Computed values

[DFT (r2SCAN)] ZrNbTc2 in Fm-3m, cubic: formation energy = -0.43 eV/atom
[DFT (r2SCAN)] Ca2Pt4Al3 in Cmce, orthorhombic: formation energy = -1.11 eV/atom
[r2SCAN+D4] Sb3Se2 in C2/m, monoclinic: formation energy = -0.18 eV/atom
[DFT (r2SCAN)] ThPb in I41/amd, tetragonal: formation energy = -0.35 eV/atom
[DFT (PBEsol)] Sr2CuInO3S in P4/nmm, tetragonal: formation energy = -1.88 eV/atom
[DFT (r2SCAN)] LaGdO2 in R-3m, rhombohedral: formation energy = -3.06 eV/atom
[DFT (r2SCAN)] RbNaSe2O7 in P-1: formation energy = -1.19 eV/atom
[HSEsol] HgCdOSe in Pca21, orthorhombic: formation energy = -0.58 eV/atom
[DFT (r2SCAN)] double perovskite Ca2AlTaO6: formation energy = -3.37 eV/atom
[DFT (r2SCAN)] Ag5Au4Zn2 in C2/m, monoclinic: formation energy = -0.10 eV/atom
[DFT (r2SCAN)] NpRhGa5 in P4/mmm, tetragonal: formation energy = -0.57 eV/atom
[DFT (PBEsol)] Ca2Pd4As3 in I-4m2: formation energy = -0.80 eV/atom
[DFT (PBEsol)] LiCa2Cu2 in Cmmm, orthorhombic: formation energy = -0.06 eV/atom
[optB86b-vdW] La4O4Se3 in Amm2, orthorhombic: formation energy = -2.99 eV/atom
[DFT (r2SCAN)] Li2Mg6Cu in P-62m, hexagonal: formation energy = -0.02 eV/atom
[DFT (r2SCAN)] LiInO2 in R-3m, rhombohedral: formation energy = -1.93 eV/atom
[DFT (r2SCAN)] CuPt3(SO4)4 in P-1: formation energy = -1.02 eV/atom
[DFT (r2SCAN)] Gd2GaSn in Amm2, orthorhombic: formation energy = -0.79 eV/atom
[r2SCANh] Hf2(CN2)N2 in P-3m1, trigonal: formation energy = -1.30 eV/atom
[r2SCAN+rVV10] Bi3GaO6 in Cmc21, orthorhombic: formation energy = -1.49 eV/atom
[DFT (r2SCAN)] NaTi2O4 in Pnma, orthorhombic: formation energy = -3.03 eV/atom
[DFT (r2SCAN)] Dy4Hg in R-3m, rhombohedral: formation energy = -0.17 eV/atom
[r2SCAN+rVV10] Ag16Sn7MoTe16Se8 in Pm, monoclinic: formation energy = -0.13 eV/atom
[r2SCAN+rVV10] C4O2N10 in P21/c: formation energy = 0.30 eV/atom
[r2SCAN+U] MnFeO(BO3) in Pnma, orthorhombic: formation energy = -2.17 eV/atom
[r2SCAN+U] CoSn(BO3)2 in R-3, rhombohedral: formation energy = -2.21 eV/atom
[DFT (r2SCAN)] Mg2C in Fm-3m, cubic, spin-restricted: formation energy = 0.16 eV/atom
[r2SCAN+rVV10] Ba2GaTe4 in P21/c, monoclinic: formation energy = -1.36 eV/atom
[DFT (r2SCAN)] NbH in Cccm: formation energy = -0.28 eV/atom
[DFT (r2SCAN)] Sc17Ir6MoO36 in P1, triclinic: formation energy = -2.93 eV/atom
[r2SCAN+rVV10] HfGeSe3 in Pnma, orthorhombic: formation energy = -1.01 eV/atom
[DFT (r2SCAN)] L12 LaPb3 in Pm-3m, cubic: formation energy = -0.55 eV/atom [measured: formation enthalpy = -229.3 kJ/mol (300 K, direct isoperibol calorimetry)]